DFT results

| compound | symmetry | case | functional | remark | result | lab value |
|---|---|---|---|---|---|---|
| 1T-platinum(IV) selenide | P-3m1, no. 164 | freestanding sheet, number of layers: 3 | DFT (r2SCAN) | doubtful: it includes the strain energy of another functional's geometry | cleavage energy -0.07 J m⁻² | - |
| ordered Ta0.5Nb0.5C | R-3m, no. 166 | - | r2SCAN+SOC | - | near-Fermi-level density of states (DOS, window half-width ≈ 0.4 eV) 0.324 states/eV per atom | - |
| ZnV2O6 | C2 | neutral O vacancy (site 2 of 3), 36-atom cell | DFT-PBE | doubtful | maximum spin magnetic moment on a single atom 0.606 Bohr magnetons | - |
| MnNiTi2O6 | R3, no. 146 | - | DFT-PBE | not the ground state | D_calc 4.780 g cm⁻³; avg. NN distance rNN 1.911 Å; length of lattice vector a 5.124 Å; c 14.00 Å; average distance d_avg from Mn to the 6 nearest atoms 2.165 Å; average distance d_avg from Ni to the 6 nearest atoms 2.083 Å | - |
| TiMoS2Se2 | P3m1, no. 156 | neutral Se-on-Mo antisite defect (SeMo), 24-atom cell, μi = μi(pure element) | DFT (LDA) | doubtful: it includes the strain energy of another functional's geometry | ΔEf 4.49 eV | - |
| Cs2Rb | Fmmm, no. 69 | (0 1 0) face, 7.5 Å thin film | DFT-PBEsol | - | work function 2.10 eV | - |
| InGaPAs | R3m | Ge substituting for As (next to 4 Ga), 1 in 8 | DFT (r2SCAN) | - | length of lattice vector a 4.080 Å; c 40.50 Å; mean dopant–neighbour distance over the 4 closest atoms 2.442 Å; relative variation of the volume per atom 0.258 % | - |
| manganese tungsten oxide | P2/c, no. 13 | (0 0 1) face, 10.0 Å thin film | DFT-PBEsol | - | ionisation energy 5.33 eV | - |
| epsilon-dititanium nitride | - | (1 0 0) face, 12.4 Å thin film | DFT (LDA) | doubtful: it includes the strain energy of another functional's geometry | specific surface energy 3.33 J m⁻² | - |
| BaPbZr2O6 | Pmm2, no. 25 | Pb-site Al (AlPb), 1/4 substitution | DFT-PBEsol | doubtful | total spin moment per cell 0.105 Bohr magnetons; maximum spin magnetic moment on a single atom 0.014 Bohr magnetons | - |
| TaW3S6Te2 | P3m1, no. 156 | Te-site I (ITe) (9-fold site), 1/6 substitution | DFT-PBEsol | doubtful: it includes the strain energy of another functional's geometry | substitution energy E_sub -0.14 eV | - |
| Hf2Zr2N3 | R3m, no. 160 | neutral Zr-on-Hf antisite defect (ZrHf) (site 1 of 2), 28-atom supercell | DFT-PBEsol | doubtful | near-Fermi-level density of states (DOS, window half-width ≈ 0.4 eV) 0.435 states/eV per atom | - |
| ordered Mg0.75Zn0.25O | Pmmm, no. 47 | neutral vacancy on the O sublattice (VO) (site 2 of 3), 32-atom supercell | HSE06@PBE | - | calculated largest spacing between adjacent energy levels near the Fermi level 3.687 eV; calculated gap between the highest occupied and lowest unoccupied levels 3.687 eV | - |
| titanium monosilicide | Cmmm, no. 65 | (0 1 0) face, 6.2 Å thin film | DFT-PBEsol | - | specific surface energy 1.34 J m⁻² | - |
| fcc elemental ruthenium | - | neutral Ru vacancy (VRu), 27-atom cell, μi = μi(pure element) | PET-OMat-S (machine-learned potential) | - | ΔEf 2.48 eV | - |
| chalcopyrite AISe | - | In-site Pb (PbIn), 1/8 substitution | DFT-PBE | - | length of lattice vector a 6.217 Å; c 12.06 Å; mean dopant–neighbour distance over the 4 closest atoms 2.816 Å; relative variation of the volume per atom 1.317 % | - |
| LuOBiS2 | P4/nmm, no. 129 | freestanding sheet, number of layers: 2 | PBE+D3(BJ) | - | directionally averaged hole effective mass (harmonic mean) 0.101 mₑ | - |
| ordered Zr0.5Ti0.5O2 | I-4m2, no. 119 | - | HSE03 | - | calculated energy band gap 3.34 eV | Zr0.5Ti0.5O2 (alloy, Pbcn): band gap = 3.65 eV (diffuse reflectance at room temperature) |
| Lu4Ag2LiCuS8 | Cm, no. 8 | - | RPBE | - | enthalpy of formation -1.41 eV atom⁻¹ | - |
| beta-Cu2HgI4 | I-42m | - | DFT (r2SCAN) | - | length of lattice vector a 6.087 Å; c 12.62 Å; D_calc 5.935 g cm⁻³; avg. NN distance rNN 2.647 Å; smallest interatomic separation 2.613 Å | a = 6.078, c = 12.254 Å (β), density = 6.116 g/cm³ (tetragonal (red)) |
| W4MoSi10 | Fmmm | Ti substituting for W (site 1 of 2), 1 in 12 | DFT (r2SCAN) | - | near-Fermi-level density of states (DOS, window half-width ≈ 0.4 eV) 0.162 states/eV per atom | - |
| IrCo2Ni | P3m1, no. 156 | - | PET-OMat-S (machine-learned potential) | - | C44 84.32 GPa | - |
| CdMnTe2 | P3m1, no. 156 | - | MACE-MPA-0 (machine-learned potential) | not the ground state | compression modulus 39 GPa | Cd0.5Mn0.5Te (alloy, zincblende, F-43m): bulk modulus = 40 GPa (ultrasonic) |
| lead(II) selenite | P21/m, no. 11 | - | HSE06@PBE | - | calculated energy band gap 3.93 eV | band gap = 3.17 eV |
| ordered SnS1.75Te0.25 | R3m, no. 160 | neutral native Sn interstitial (Sn(i)), 24-atom cell, μi = μi(pure element) | PW91 | doubtful: it includes the strain energy of another functional's geometry | ΔEf 0.30 eV | - |
| CoPtGeSi | P21, no. 4 | (0 0 1) face, 16.5 Å thin film | DFT-PBEsol | - | near-Fermi-level density of states (DOS, window half-width ≈ 0.2 eV) 0.395 states/eV per atom | - |
| β-Sn3N4 | P63/m | C substituting for N (site 1 of 2), 1 in 16 | DFT-PBE | - | total spin moment per cell 1 Bohr magnetons; maximum spin magnetic moment on a single atom 0.777 Bohr magnetons | - |
| HfSnSe3S | P1, no. 1 | - | DFT-PBEsol | - | enthalpy of formation -0.76 eV atom⁻¹ | - |
| In2AgSn | P4/mmm | (110) surface, 9.4 Å film | DFT-PBE | - | near-Fermi-level density of states (DOS, window half-width ≈ 0.2 eV) 0.565 states/eV per atom | - |
| ordered Zr0.5Ti0.5Sn | Pmn21, no. 31 | - | PET-MAD-S 1.6 (machine-learned potential) | - | min. optical phonon freq. at Γ (imag. as negative) 60.74 cm^-1 | - |
| Ga2Al2NP3 | C2 | Si substituting for N, 1 in 4 | DFT-PBE | - | substitution energy E_sub 2.74 eV | - |
| MgGeSi2N4 | I-4 | - | DFT-PBE | - | atomic volume 11.6 Å³/atom | - |